Simulation summary

ordered ZrSSe0.5Te0.5, sheet, +1.5% biaxial strain in its plane; DFT (PBE); energy relative to the unstrained cell: 3.722 meV/atom; mean in-plane stress, positive in tension: 1.023 N/m
perovskite potassium nickel trifluoride, +3% biaxial strain in the (001) plane; vdW-DF-cx; magnetic moment: 0.00 μB/atom
zinc-blende beryllium telluride; SevenNet-0 (machine-learned potential); bulk modulus: 57 GPa [experiment: bulk modulus = 66.8 GPa (zinc blende (B3), powder, 300 K)]
ordered Cd0.75Zn0.25S [#215]; DFT (PBE); lattice constant a: 5.812 Å; density: 4.489 g/cm³; mean distance to the nearest neighbour: 2.451 Å
ordered Mg0.25Cd0.5Zn0.25S [#156]; HSE06@PBE; computed smallest direct gap: 2.421 eV
Sc2YInO6 [R3], +1% biaxial strain in the (0001) plane; DFT (r2SCAN); energy relative to the unstrained cell: 2.487 meV/atom; mean in-plane stress, positive in tension: 3.388 GPa
AuCu2 [#139], -0.5% uniaxial strain along [110]; DFT (PBE); volume: 14.0 Å³/atom
face-centered cubic gold; SevenNet-0 (machine-learned potential); bulk modulus: 135 GPa [experiment: bulk modulus = 173.2 GPa (298 K, isothermal)]
1T-titanium diselenide, -2% biaxial strain in the (0001) plane; rev-vdW-DF2 (remark: without LO-TO splitting); highest zone-center phonon: 308 cm-1
AgCoVF6 [#35]; DFT (r2SCAN); magnetic moment: 0.00 μB/atom
Ti2NiCu [#123]; DFT (PBE); volume: 14.0 Å³/atom
SrHf7 [#25], +2.25% biaxial strain in the (001) plane, other dimensions held; DFT (PBE); density of states within about 0.2 eV of the Fermi level: 0.912 states/eV per atom; energy relative to the unstrained cell: 14.55 meV/atom; mean in-plane stress, positive in tension: 4.053 GPa
cubic Laves phase LuAl2; DFT-LDA; volume: 18.2 Å³/atom
InAlPAs [Pmm2]; DFT (r2SCAN); volume: 24.2 Å³/atom
Ga3Al3NAs5 [#6], +2.4% uniaxial strain along [001]; GFN1-xTB (tight binding); energy relative to the unstrained cell: 3.187 meV/atom; uniaxial stress, positive in tension: 2.028 GPa
zircon-type scandium phosphate, +0.5% biaxial strain in the (001) plane; hybrid DFT (HSE06); computed smallest direct gap: 7.013 eV
In6AlAs7 [#8], +1.6% uniaxial strain along [100], other dimensions held; DFT (r2SCAN); energy relative to the unstrained cell: 1.983 meV/atom; uniaxial stress, positive in tension: 1.425 GPa
WSSe [#187], -1% biaxial strain in the (0001) plane; PBE+D3(BJ) (remark: doubtful); mean electronic relative permittivity: 12.54; long-wavelength refractive index (mean over directions): 3.541
SnSi2O6 [#5]; DFT (PBE); lattice constant a: 9.363 Å; lattice constant b: 4.963 Å; lattice constant c: 5.765 Å; density: 3.358 g/cm³; mean distance to the nearest neighbour: 1.669 Å; β of the conventional cell: 90.74 °
MnPTe3, sheet; DFT (PBEsol); work function: 4.36 eV
H2CdO2 [#8]; HSE06@PBE; computed band gap: 3.24 eV [experiment: H2CdO2 (P-3m1): band gap = 4.45 eV (nanostructure, 40 nm, optical absorption)]
In6Ga2Te3Se5 [Pm]; HSE06@PBE; computed band gap: 0.75 eV
BaTiO3 (barium titanate) [#38], +1% uniaxial strain along [010]; GW (G₀W₀@PBE); computed band gap: 4.15 eV [experiment: unstrained BaTiO3 (tetragonal, P4mm): band gap = 3.2 eV (approximate)]
CdMgV2O7 [#5]; SevenNet-l3i5 (machine-learned potential); lowest optical phonon at the zone centre (negative if imaginary): 29.42 cm⁻¹
Cs2MnSe2 [#72]; DFT-LDA; computed band gap: 0.94 eV
GeSn2N4 [#6]; PET-OMat-S (machine-learned potential); volume: 15.4 Å³/atom
BaGa2H2 [#164], +1.5% uniaxial strain along [0001]; DFT (PBEsol); lowest optical phonon at the zone centre (negative if imaginary): 98.80 cm⁻¹
YNbO4 [P21/c]; revPBE (remark: doubtful: the differences between the cells may be largely numerical noise or rounding); hole mass (harmonic mean over directions): 5.138 m_e
BiSbO4 (bismuth antimonate) [#14]; DFT (PBEsol); volume: 14.7 Å³/atom [experiment: BiSbO4 (C2/c): volume = 12.86 Å³/atom (293 K, diffraction)]
Li2O3 [#224]; DFT-LDA; volume: 8.2 Å³/atom
Fe8Co7Ni [#123], at 3 GPa; DFT (PBE); volume: 11.3 Å³/atom
ordered Cs0.25K0.75Cl [#166], -2.4% uniaxial strain along [11-20]; PBE+D3(BJ); electron effective mass: 0.44 m_e